{"formula": "cubic K3Bi", "sg": "Fm-3m, cubic", "case": "at a pressure of 0.5 GPa", "xc": "MACE-MPA-0 (machine-learned potential)", "atomic volume [A^3/atom]": 38.6, "experiment": "K3Bi (P63/mmc) at ambient pressure: volume 45.17 Å³/atom (diffraction)"}
{"formula": "NiCuAl", "sg": "P3m1, trigonal", "xc": "DFT-PBEsol", "atomic volume [A^3/atom]": 12.0}
{"formula": "fluorite-type PtSn2", "sg": "Fm-3m, cubic", "case": "uniaxial strain ε = +1.5% along [111]", "xc": "DFT (r2SCAN)", "atomic volume [A^3/atom]": 22.8, "experiment": "unstrained PtSn2 (Fm-3m): volume 22.25 Å³/atom (diffraction)"}
{"formula": "Si3C5", "sg": "P-43m, cubic", "xc": "DFT (LDA)", "atomic volume [A^3/atom]": 8.9}
{"formula": "Hf2TiC2N", "sg": "P-3m1", "xc": "SevenNet-l3i5 (machine-learned potential)", "atomic volume [A^3/atom]": 11.6}
{"formula": "hcp Ru", "case": "at a pressure of 6 GPa", "xc": "DFT (LDA)", "atomic volume [A^3/atom]": 12.8, "experiment": "Ru (P63/mmc) at ambient pressure: volume 13.55 Å³/atom (diffraction)"}
{"formula": "ZB GaAs", "xc": "DFT-PBE", "atomic volume [A^3/atom]": 24.0, "experiment": "volume 22.59 Å³/atom (diffraction)"}
{"formula": "PbAs2O6", "sg": "P-31m, trigonal", "xc": "DFT-PBEsol", "atomic volume [A^3/atom]": 12.8}
{"formula": "Ru2Ir", "sg": "P-3m1", "xc": "r²SCAN+rVV10", "atomic volume [A^3/atom]": 13.7}
{"formula": "InTe-II", "case": "(111)-plane biaxial strain: -3%", "xc": "DFT (r2SCAN)", "atomic volume [A^3/atom]": 29.3, "experiment": "unstrained InTe (Fm-3m): volume 29.22 Å³/atom (diffraction)"}
{"formula": "famatinite-type Ga0.75Al0.25As", "xc": "DFT (LDA)", "atomic volume [A^3/atom]": 22.3}
{"formula": "TiSb2", "sg": "I4/mcm, tetragonal", "xc": "DFT (r2SCAN)", "atomic volume [A^3/atom]": 21.7, "experiment": "volume 21.42 Å³/atom (293 K, diffraction)"}
{"formula": "ordered Zn0.5Hg0.5S", "sg": "P-4m2, tetragonal", "xc": "DFT-PBE", "atomic volume [A^3/atom]": 23.3}
{"formula": "zircon-type LuVO4", "sg": "I41/amd, tetragonal", "xc": "DFT-PBEsol", "atomic volume [A^3/atom]": 12.7, "experiment": "volume 12.80 Å³/atom (298 K, diffraction)"}
{"formula": "tetragonal CsO2", "xc": "DFT-PBEsol", "atomic volume [A^3/atom]": 22.2, "experiment": "volume 24.55 Å³/atom (diffraction)"}
{"formula": "zinc-blende BeS", "sg": "F-43m", "xc": "DFT-PBE", "atomic volume [A^3/atom]": 14.5}
{"formula": "YB6", "sg": "Pm-3m, cubic", "case": "at a pressure of 7.5 GPa", "xc": "PET-OMAD-S (machine-learned potential)", "atomic volume [A^3/atom]": 9.2}
{"formula": "Hg2Ge", "sg": "Fm-3m", "xc": "DFT-PBE", "atomic volume [A^3/atom]": 25.7}
{"formula": "CaPd2Si2", "sg": "I4/mmm, tetragonal", "xc": "AM05", "atomic volume [A^3/atom]": 17.0}
{"formula": "SrGaSnH", "sg": "P3m1, trigonal", "xc": "DFT-PBEsol", "atomic volume [A^3/atom]": 21.3, "experiment": "volume 22.59 Å³/atom (diffraction)"}
{"formula": "HfNiSi", "sg": "F-43m, cubic", "xc": "DFT (r2SCAN)", "atomic volume [A^3/atom]": 15.9}
{"formula": "zinc-blende ZnS", "sg": "F-43m, cubic", "xc": "DFT (r2SCAN)", "atomic volume [A^3/atom]": 19.6, "experiment": "volume 19.84 Å³/atom (diffraction)"}
{"formula": "fluorite CdF2", "sg": "Fm-3m, cubic", "case": "uniaxial strain ε = -1% along [001]", "xc": "DFT-PBEsol", "atomic volume [A^3/atom]": 12.9, "experiment": "unstrained CdF2 (Fm-3m): volume 13.03 Å³/atom (diffraction)"}
{"formula": "In2GaN3", "sg": "P-3m1, trigonal", "xc": "DFT-PBE", "atomic volume [A^3/atom]": 11.9}